Simulation summary

* Tc2CsF11 (Ibam): r²SCAN theoretical smallest direct gap 0.74 eV
* AgLiBr2 (P3m1): HSE06 theoretical smallest direct gap 3.44 eV, theoretical band gap with SOC 3.37 eV
* CePO4Cl (C2/m): HSE06 theoretical smallest direct gap 2.24 eV, theoretical band gap with SOC 2.12 eV, theoretical lowest direct energy gap with spin–orbit effects 2.14 eV
* 8H-CdI2 (P3m1): HSE06 theoretical smallest direct gap 3.39 eV, theoretical band gap with SOC 2.89 eV, theoretical lowest direct energy gap with spin–orbit effects 3.14 eV; vs experiment: CdI2 (P63mc): smallest direct gap 3.8 eV (at an unstated temperature, by optical reflectivity, on a single crystal); CdI2 (hexagonal): band gap 3.47 eV
* PuBr3·6H2O (P2/c): HSE06 theoretical smallest direct gap 3.57 eV
* C6H6ClCuNO3 (P-1): HSE06 theoretical smallest direct gap 3.27 eV
* NiLi2Ge3O8 (P4_332): HSE06 theoretical smallest direct gap 4.88 eV
* RbK3Mg2Ge2 (Pm): HSE06 theoretical smallest direct gap 0.53 eV, theoretical band gap with SOC 0.20 eV
* C10H6Br2Cl2CuF2N2 (P2_1/c): HSE06 theoretical smallest direct gap 3.51 eV
* O2SnF5 (C2): HSE06 theoretical smallest direct gap 2.87 eV, theoretical band gap with SOC 2.86 eV
* Cu2BiAgF8 (I422): r²SCAN+U theoretical smallest direct gap 1.94 eV, theoretical band gap with SOC 1.66 eV
* Na3BrCl2 (P-3m1): r²SCAN theoretical smallest direct gap 5.06 eV
* V4Mn2Na6O15 (P2/c): HSE06 theoretical smallest direct gap 3.09 eV
* KBiSO4Cl2 (P2_12_12_1): HSE06 theoretical smallest direct gap 5.40 eV, theoretical band gap with SOC 4.30 eV, theoretical lowest direct energy gap with spin–orbit effects 4.40 eV
* Hg2CaCs3F9 (P-3m1): HSE06 theoretical smallest direct gap 4.04 eV, theoretical band gap with SOC 3.93 eV, theoretical lowest direct energy gap with spin–orbit effects 3.93 eV
* CsBaTmCl6 (P-31c): r²SCAN+rVV10 (remark: 4f levels left out) theoretical smallest direct gap 6.00 eV
* LuRb3Si2O7 (P6_3/mmc): HSE06 theoretical smallest direct gap 5.38 eV, theoretical band gap with SOC 5.38 eV
* MnEuKH6 (F-43m): HSE06 theoretical smallest direct gap 1.92 eV
* Zr3Y4O12 (P1): GW (G0W0@r²SCAN) theoretical smallest direct gap 6.57 eV, Z factor at the valence band edge 0.77, Z factor at the conduction band edge 0.82, theoretical band gap with SOC 6.50 eV, theoretical lowest direct energy gap with spin–orbit effects 6.57 eV
* BaCr2PaO8 (P-1): r²SCAN+U theoretical smallest direct gap 0.61 eV, theoretical band gap with SOC 0.61 eV
* Pb2Cd3Se4O12I2 (P2/c): HSE06 theoretical smallest direct gap 4.02 eV, theoretical band gap with SOC 3.55 eV, theoretical lowest direct energy gap with spin–orbit effects 3.55 eV
* C13H13ClN4O (P-1): HSE06 theoretical smallest direct gap 3.59 eV, theoretical band gap with SOC 3.58 eV
* LiTiCO7P (P2_1): HSE06 theoretical smallest direct gap 4.82 eV, theoretical band gap with SOC 4.72 eV
* BiAs3Se6 (P2_1/m): r²SCAN+rVV10 theoretical smallest direct gap 0.87 eV, theoretical band gap with SOC 0.59 eV